DFT results

DFT-PBEsol run on rhombohedral V₂GaC (space group R3m, rhombohedral) finished: Debye temperature (elastic) = 662.1 K
DFT-HSE06 run on tetragonal Fe₂CoPt₂Ni (space group P4mm, tetragonal) (remark: doubtful: the cell isn't fully relaxed) finished: magnetic moment per atom = 1.72 μB per atom
DFT-PBEsol run on rock-salt TaC (space group Fm-3m, cubic) finished: cell volume per atom = 10.9 Å3/atom [expt.: volume 11.04 Å³/atom (diffraction)]
DFT-PBEsol run on orthorhombic Nb₅Bi (space group Cmmm, orthorhombic) finished: calculated bandgap energy = 0.00 eV
rVV10 run on In3GaSe2S2 (space group Cm) finished: calculated bandgap energy = 1.00 eV
DFT-HSE06 run on ilmenite NiTiO₃, +4.5% uniaxial strain along [1-100] (remark: not the ground state) finished: magnetic moment per atom = 0.40 μB per atom [expt.: unstrained NiTiO3 (R-3): saturation moment per atom 0.446 μB (in a saturating field, 1.5 K, pulsed-field magnetisation)]
DFT-r2SCAN run on tetragonal ZrPd₂Zn (space group I4/mmm, tetragonal) finished: DOS within ~0.2 eV of EF = 0.664 states/eV per atom, average Fermi velocity = 1.813 10⁵ m/s, polarization-averaged intraband plasma energy = 2.316 eV, unscreened plasma energy in the basal plane = 2.307 eV, c-axis Drude plasma frequency = 2.334 eV, direction-averaged resistivity scaling figure of merit (ρ0λ) = 36.76 10⁻¹⁶ Ω m²
r2SCAN0 run on orthorhombic CdHgSTe (space group Pmm2, orthorhombic) finished: calculated Eg (direct) = 1.464 eV
rVV10 run on 1T-TiTe₂ (space group P-3m1, trigonal), on the lattice of TaTe2 finished: DOS within ~0.2 eV of EF = 0.517 states/eV per atom, average Fermi velocity = 3.954 10⁵ m/s
DFT-HSE06 run on orthorhombic Ge₃C (space group Imm2, orthorhombic) (remark: without LO-TO splitting) finished: highest-frequency Γ mode without LO–TO splitting = 625 cm-1
DFT-HSE06 run on rhombohedral ordered Si₀.₅Ge₀.₃₇₅Sn₀.₁₂₅ (space group R3m, rhombohedral) finished: calculated bandgap energy = 0.30 eV
DFT-HSE06 run on hexagonal Ca₃BAsO₃ (space group P6₃/mmc, hexagonal) finished: calculated bandgap energy = 3.05 eV